First-principles data

crystal, symmetry, system, measured, method, result
Bi2NiHfO6, "P2_1/c, monoclinic", -, -, r2SCAN+U+rVV10, volume per atom 13.2 Å³ per atom
RbCoO2, "P-1, triclinic", -, -, r2SCAN+U, calculated E_gap 1.48 eV
Sr2CaY2Fe2Nb2As2N6S, "I4/mmm, tetragonal", -, -, r2SCAN, magnetization M 0.00 μ_B/atom
CoRu, "Pmma, orthorhombic", -, -, r2SCAN, compression modulus 249 GPa
Ti13Ga3B20, "Pmmm, orthorhombic", substrate: TiN(001), -, r2SCAN, epitaxial strain on TiN(001) (best simple match) 8.2 %; minimum matching area on TiN(001) within 2% lattice mismatch 90 Å²
Zn2MnO3, "Cm, monoclinic", -, -, r2SCAN+U, density 5.25 g cm⁻³; energy relative to competing phases 13 meV per atom
PtTi2O6, "C2/c, monoclinic", -, -, r2SCAN, calculated E_gap 1.28 eV
NiPdF4, Pmn21, -, -, r2SCAN+U, magnetization M 0.00 μ_B/atom
Ca2FeCu2ZnAs4, "P3m1, trigonal", -, -, r2SCAN, magnetization M 0.00 μ_B/atom
ScSb3S6, "Pbam, orthorhombic", -, -, r2SCAN+rVV10, density 4.26 g cm⁻³; energy relative to competing phases 16 meV per atom; cohesive energy of the solid 3.88 eV/atom
Sc2Sn2O5, "P2_1/c, monoclinic", -, -, r2SCAN+rVV10, E_f -2.75 eV/atom
ZrW, "R-3m, rhombohedral", -, -, r2SCAN, E_f -0.07 eV/atom
SiAs2S5, "P-1, triclinic", -, -, r2SCAN+rVV10, E_f -0.38 eV/atom
YMo3(BO3)4, "R32, rhombohedral", -, -, r2SCAN+U, calculated smallest valence-to-conduction band separation at the same k-point 4.26 eV
LiZrNTe, "P3m1, trigonal", -, -, r2SCAN+rVV10, compression modulus 82 GPa
Y2MoO5(O2), "P2_1, monoclinic", -, -, r2SCAN+rVV10, volume per atom 12.7 Å³ per atom
CsCuHfS3, "P2_1/m, monoclinic", -, "CsCuHfS3 (Cmcm): band gap = 1.7 eV (powder, diffuse reflectance)", r2SCAN, calculated E_gap 0.78 eV
LiTaMnH6, "F-43m, cubic", -, -, r2SCAN, density 7.07 g cm⁻³; energy relative to competing phases 54 meV per atom; cohesive energy of the solid 3.12 eV/atom; total DOS at the Fermi energy 0.29 per eV per atom
Y2TaS5, "Pnma, orthorhombic", -, -, r2SCAN+rVV10, volume per atom 19.5 Å³ per atom
Ba2Sb2Te5, P21, (011) surface, -, r2SCAN, surface energy γ 0.29 J m⁻²
InVO3, C2, -, -, r2SCAN+U, energy relative to competing phases 29 meV per atom
Mn2IrGe, "P4/mmm, tetragonal", -, -, r2SCAN, E_f -0.35 eV/atom
NiSnTe, "P2_13, cubic", -, -, r2SCAN, shear modulus of elasticity 45 GPa; modulus of elasticity 116 GPa
Mo3Mn(1 0 0) slab, "Fm-3m, cubic", -, -, r2SCAN, surface energy γ 2.80 J m⁻²